When In3AlSb4 [Amm2] is calculated with PET-OMat-S+D3(BJ) (machine-learned potential), the volume is 33.5 Å³/atom.
When zinc-blende CdS [F-43m] is calculated with HSE06 hybrid DFT, the volume is 25.5 Å³/atom. When it is measured, the volume is 24.81 Å³/atom (diffraction).
We ran HSE06 hybrid DFT on Rb2CaCd2O4 [C2/m] and found that its electron effective mass is 0.43 m_e.
We ran RS-DDH on monoclinic InGaBAlP<sub>4</sub> [#6] and found that its calculated smallest direct gap is 1.135 eV.
We ran DFT-LDA on LiAl2S3I [Cm] (remark: doubtful) and found that its electron effective mass is 0.51 m_e.
When rhombohedral YInSe<sub>2</sub> [#166] is calculated with SOGGA, the highest zone-centre vibration of the computed cell is 205.5 cm⁻¹.
When tetragonal RbF<sub>2</sub> [#139] ([100] axis strained uniaxially by +1%) is calculated with AM05, the lowest optical phonon at the zone centre (negative if imaginary) is 75.37 cm⁻¹.
We ran PET-OMAD-S (machine-learned potential) on trigonal Pb<sub>2</sub>MgS<sub>2</sub>Se [#164] and found that its volume is 23.7 Å³/atom.
We ran r2SCAN meta-GGA on trigonal RbLiTiF<sub>6</sub> [#149] and found that its lowest optical phonon at the zone centre (negative if imaginary) is 65.00 cm⁻¹, its mean electronic relative permittivity is 2.052, its long-wavelength refractive index (mean over directions) is 1.432 and its birefringence (extraordinary less ordinary index) is -0.018.
We ran r2SCAN meta-GGA on cubic MnCoNiMg [#216] and found that its volume is 12.6 Å³/atom.
When rhombohedral Ge<sub>3</sub>SbGaTe<sub>6</sub> [#160] is calculated with HSE06 hybrid DFT (remark: doubtful: it includes the strain energy of another functional's geometry), the formation energy is -0.09 eV/atom.
When CoSb2 [I4/mcm] is calculated with r2SCAN meta-GGA, the formation energy is 0.31 eV/atom. When CoSb2 (P21/c) is measured, the formation enthalpy is -54 kJ/mol (298 K).
We ran rVV10 on Sn4SSe7 [P3m1] and found that its shear modulus (Hill average) is 17.09 GPa, its Young's modulus (Hill average) is 44.10 GPa, its elastic constant C11 is 93.98 GPa, its elastic constant C12 is 28.81 GPa and its elastic constant C13 is 20.57 GPa.
When Mg2ZnO3 [P4/nmm] (-1.5% uniaxial strain along [100]) is calculated with DFT (PBEsol) (remark: without LO-TO splitting), the highest zone-center phonon is 628 cm-1.
We ran r2SCAN meta-GGA on SrLiAs [P-6m2] and found that its hole mass (harmonic mean over directions) is 0.536 m_e.
We ran HLE16 on trigonal selenium [#152] and found that its calculated band gap is 0.81 eV. In the lab, it shows a band gap of 1.8 eV (298 K).
We ran r2SCAN meta-GGA on rhombohedral CdAlAsSe [#160] and found that its static dielectric constant is 10.3.
When PtSn3S8 [R-3m] is calculated with DFT (PBEsol) (remark: doubtful), the mean electronic relative permittivity is 7.883, the mean lattice thermal conductivity at 300 K is 8.769 W/(m K), the lattice thermal conductivity across the c axis at 300 K is 7.835 W/(m K), the lattice thermal conductivity along the c axis at 300 K is 10.64 W/(m K), the mean lattice thermal conductivity at 300 K with a single isotope of each element is 8.932 W/(m K) and the long-wavelength refractive index (mean over directions) is 2.808.
When monoclinic TaRh [#11] is calculated with r2SCAN meta-GGA, the resistivity at 300 K is 23.7 μΩ cm.
We ran vdW-DF2 on trigonal Mg<sub>2</sub>Al<sub>2</sub>Te<sub>4</sub>Se [#164] ([1-100] axis strained uniaxially by -1%) and found that its volume is 31.2 Å³/atom.
We ran DFT (PBEsol) on KRb₂YI₆ [R3̄] and found that its hole mass (harmonic mean over directions) is 0.840 m_e, its shear modulus (Hill average) is 3.02 GPa, its Young's modulus (Hill average) is 8.22 GPa, its elastic constant C11 is 17.42 GPa, its elastic constant C12 is 10.22 GPa and its elastic constant C13 is 7.11 GPa.
We ran DFT (PBEsol) on Ca2As [I4/mmm] and found that its density of states within about 0.4 eV of the Fermi level is 0.309 states/eV per atom and its highest zone-centre vibration of the computed cell is 266.9 cm⁻¹.
We ran r2SCAN meta-GGA on rhombohedral SrMg<sub>2</sub>Pd [#160] and found that its density of states within about 0.2 eV of the Fermi level is 0.570 states/eV per atom, its mean Fermi velocity is 6.130 10⁵ m/s, its Drude plasma energy (mean over directions) is 5.232 eV, its Drude plasma energy (in the basal plane) is 5.713 eV, its Drude plasma energy (along c) is 4.103 eV and its resistivity times mean free path, ρλ (mean over directions) is 13.36 10⁻¹⁶ Ω m².
When B3 beryllium telluride ([001] axis strained uniaxially by -1.5%) is calculated with GLLB-SC, the calculated smallest direct gap is 4.775 eV. Experimentally, unstrained BeTe (zinc blende, F-43m) has a smallest direct gap of 4.1 eV (300 K, optical reflection).
We ran PET-OMat-S (machine-learned potential) on rhombohedral LiFeF<sub>6</sub> [#148] (remark: without LO-TO splitting) and found that its highest zone-center phonon is 609 cm-1.
We ran DFT (PBEsol) on monoclinic Cs<sub>2</sub>NaInBr<sub>4</sub> [#10] and found that its volume is 37.8 Å³/atom.
We ran DFT (PBEsol) on NaAlPb2O6 [R3] and found that its bulk modulus is 113 GPa.
We ran r2SCAN meta-GGA on tetragonal scheelite bismuth vanadate (biaxially strained by +1% in the (001) plane) and found that its lowest optical phonon at the zone centre (negative if imaginary) is 45.63 cm⁻¹, its mean electronic relative permittivity is 6.457, its long-wavelength refractive index (mean over directions) is 2.541 and its birefringence (extraordinary less ordinary index) is -0.192. Experiment gives unstrained BiVO4 (phase not stated) a refractive index of 2.45 (at 670 nm, mean index).
We ran DFT (PBEsol) on tetragonal TiV<sub>3</sub>NiZn [#139] and found that its formation energy is -0.07 eV/atom.
When monoclinic Ga<sub>4</sub>SiO<sub>8</sub> [#12] (biaxially strained by +1.5% in the (001) plane) is calculated with r2SCAN meta-GGA (remark: without LO-TO splitting), the highest zone-center phonon is 867 cm-1.
We ran r2SCAN meta-GGA on monoclinic ordered Ba<sub>0.5</sub>Sr<sub>1.5</sub>MgAs<sub>2</sub> [#8] ([001] axis strained uniaxially by +1.5%) and found that its static dielectric constant is 14.8.
We ran DFT-LDA on tetragonal BaFe<sub>2</sub>C<sub>2</sub> [#139] and found that its density of states within about 0.2 eV of the Fermi level is 0.669 states/eV per atom.